Calculated properties

According to r2SCAN, CaSn2O5 (P-1) has a G of 56.2 GPa, a Young's modulus of 150 GPa, a Poisson's ratio of 0.33, a ρ of 5.66 g/cm3, a K of 146 GPa and an elastic anisotropy index Aᵁ of 0.76.
According to r²SCAN+rVV10, CaY2Te3 (P-3m1) has an average Bader volume per Ca atom of 14.6 Å3, an average Bader volume per Y atom of 17.4 Å3 and an average Bader volume per Te atom of 43.1 Å3.
At the HSE06 level, SrH2 (P63/mmc) shows a calculated minimum vertical gap between the valence and conduction bands of 3.97 eV and a calculated band gap with SOC of 2.16 eV.
According to HSE06, TlAl3(BO3)4 (R32) has a calculated band gap of 3.2 eV.
At the r²SCAN+rVV10 shifted to the HSE06 gap level, ZnAu2(CN)8·8H2O (P-1) shows an E_onset (direct absorption, α = 1/μm) of 6.04 eV, a calculated optical absorption onset relative to Eg of 0.49 eV, an E_onset (direct absorption, α = 10/μm) of 6.32 eV, a linear absorption coefficient (direct transitions, 589 nm) of 0.00 per μm and a theoretical maximum power conversion efficiency of a 0.5 μm thick solar cell from direct absorption of 0.0 %.
Experimentally, Al2O3 (corundum, R-3c) has a refractive index of 1.76 (average value). Experimentally, Al2O3 (phase not stated) has an electronic permittivity of 3.05 and a size of the birefringence of 0.008. According to r²SCAN shifted to the HSE06 gap, Rh2O3(II)-type aluminium oxide has a long-wavelength refractive index of 1.74, a high-frequency dielectric constant of 3.04, a refractive index n (λ = 589 nm) of 1.76, an optical anisotropy Δn in the long-wavelength limit of 0.003, a birefringence at 589 nm of 0.003 and an Abbe value of 88.
At the r2SCAN level, Ba2Cu3MgF14 (P-1) shows a magnetization M of 0.0 μB per atom.
According to r2SCAN, MgIrGa3 (P21/m) has a Fermi-level density of states of 0.26 per eV per atom.
In experiments on C16H8Br6IS12 (P-1), the volume is 17.43 Å³/atom (293 K, diffraction). According to r²SCAN+rVV10, C16H8Br6IS12 (P-1) has an atomic volume of 17 Å3/atom.
According to r2SCAN, Pt6ZnBi (P4/mmm) has an unscreened plasma energy of the conduction electrons of 2.87 eV, a lowest principal unscreened plasma frequency of 2.78 eV, a lowest volume plasmon energy Ep of 20.53 eV, a fraction of incident sunlight absorbed by an opaque specimen of 38 %, a visible light transmittance of a 10 nm film of 11 % and a spectral width of the indefinite-permittivity range of 0.00 eV.
At the r²SCAN+rVV10 level, Rb2AuBi (Cmcm) shows an electric field gradient (EFG) Vzz at rubidium nuclei of -1.22 ×10²¹ V/m², an asymmetry parameter of the electric field gradient at Rb of 0.41, an abs(CQ) for Rb of 3.94 MHz, a highest nuclear quadrupole resonance frequency of rubidium of 2.03 MHz, an electric field gradient (EFG) Vzz at bismuth nuclei of -36.3 ×10²¹ V/m² and an asymmetry parameter of the electric field gradient at Bi of 0.16.
At the r²SCAN+rVV10 level, Ni2SnTe3 (P-3m1) shows a σ_abs/V for a small spherical nanoparticle in water at λ = 400–700 nm of 17 μm²/μm³ and a σ_abs/V for a small spherical nanoparticle in water at λ = 700–1350 nm of 4.4 μm²/μm³.
According to r2SCAN, Ba2AgGa4Sn3 (P-4m2) has a number of 4p electrons per gallium atom in filled states of 2.3, an occupied Ga 4p band center relative to the Fermi level of -3.26 eV, a number of 5s electrons per tin atom in filled states of 1.3, an occupied Sn 5s band center relative to the Fermi level of -7.77 eV, a number of 5p electrons per tin atom in filled states of 2.9 and an occupied Sn 5p band center relative to the Fermi level of -3.34 eV.
At the r²SCAN+rVV10 level, BiSnSe2I (P21/m) shows an electric field gradient (EFG) Vzz at iodine nuclei of -30.6 ×10²¹ V/m², an asymmetry parameter of the electric field gradient at I of 0.66, an abs(CQ) for I of 509 MHz and a highest nuclear quadrupole resonance frequency of iodine of 142 MHz.
According to r²SCAN+rVV10, LiBaYBr6 (P-31c) has an electron density-of-states effective mass of 8.3 m_e, an effective density of states in the conduction band at 300 K of 6e+20 cm^-3, a gap to the next-higher conduction band of 0.00 eV, a hole effective mass of 4.7 m_e, a m*_DOS,h of 11 m_e and a valence band effective density of states Nv at 300 K of 9.3e+20 cm^-3.
At the GW (G0W0 from r²SCAN) level, Sr3GeO (Pnma) shows a calculated band gap of 1.0 eV.